Simulation summary

Q: What does SevenNet-l3i5 (machine-learned potential) give for the (11-20) surface of EuAuAs (P63/mmc) (6.6 Å film)?
A: The surface energy γ is 0.61 J m⁻².

Task: estimate the vdW-DF-cx result for a neutral Sc vacancy (next to 2 Pt) in Sc2IrPtIn4 (Amm2) (24-atom cell, from the pure elements) (remark: doubtful: it includes the strain energy of another functional's geometry).
Answer: formation energy E_f 2.61 eV

Q: What does PBEsol give for the (001) face of SrLaAu₃ (Cmcm) (9.1 Å film)?
A: The surface energy γ is 0.94 J m⁻².

Task: estimate the SevenNet-l3i5 (machine-learned potential) result for a neutral Ge vacancy (9-fold site) in Hf₂TiNi₄Ge₄ (Immm) (33-atom cell, from the pure elements).
Answer: formation energy E_f 1.71 eV

Q: What does r2SCAN give for Ti substituting for Ta (site 2 of 2) in HfTa2NbC4 (Pmm2) (1 in 8)?
A: The substitutional energy is -0.77 eV.

Task: estimate the BEEF-vdW result for brookite (titania) (remark: doubtful: it includes the strain energy of another functional's geometry).
Answer: E_form -3.07 eV/atom
Measurements on it find a formation enthalpy of -941.8 kJ/mol (brookite, 298 K).

Q: What does r2SCAN+SOC give for chalcopyrite BeSiP₂?
A: The calculated widest DOS gap near the Fermi level EF is 1.443 eV and the calculated ε(lowest unoccupied) − ε(highest occupied) is 1.443 eV.

Q: What does LDA give for a neutral La vacancy (site 2 of 2) in La₂GeMoO₈ (I-4) (24-atom cell, from the pure elements) (remark: doubtful: it includes the strain energy of another functional's geometry)?
A: The formation energy E_f is 14.39 eV.

Task: estimate the EV93 result for Cd₃Zn₃S₄Se₂ (C2).
Answer: directional harmonic mean hole mass ⟨1/mh*⟩⁻¹ 0.414 m_e

Q: What does vdW-DF-C09 give for kagome-staircase nickel orthovanadate?
A: The largest single-site spin moment (m_max) is 1.488 μ_B.
Measurements on Ni3V2O8 (Cmce) find an ordered moment of 2.4 μB (single crystal, for Ni, 0.1 K, single-crystal neutron diffraction).

Q: What does PBEsol give for Hf₂CSe MAX phase?
A: The elastic constant C33 is 330.1 GPa, the elastic constant C44 is 148.1 GPa, the Poisson's ratio νH in the Hill approximation is 0.211, the polycrystalline longitudinal elastic wave velocity vl is 5.310 km/s, the transverse wave speed cT in a polycrystalline solid is 3.212 km/s and the Debye temperature ΘD from the average sound velocity is 424.4 K.

Q: What does PBEsol give for a Se substitutional on P (3-fold site) in RhNiP (P31m) (1 in 9)?
A: The density of states N(E) averaged over approximately EF ± 0.4 eV is 0.427 states/eV per atom.

Q: What does vdW-DF-C09 give for Ag₅Se₄ (I4/m) (remark: doubtful: it includes the strain energy of another functional's geometry)?
A: The E_form is 0.15 eV/atom.

Task: estimate the r2SCAN result for the (100) face of Na₃GaI₄ (I4/mmm) (12.8 Å film).
Answer: calculated smallest valence-to-conduction band gap at the same k-point 2.862 eV

Q: What does HSE06 give for a P substitutional on Te (site 2 of 7) in Ti₂Mo₂SeTe₇ (P3m1) (1 in 21)?
A: The density of states N(E) averaged over approximately EF ± 0.4 eV is 0.177 states/eV per atom.

Task: estimate the HSE06 result for Si substituting for As (4-fold site) in Ca2Ni4PAs3 (C222) (1 in 9).
Answer: density of states N(E) averaged over approximately EF ± 0.4 eV 0.400 states/eV per atom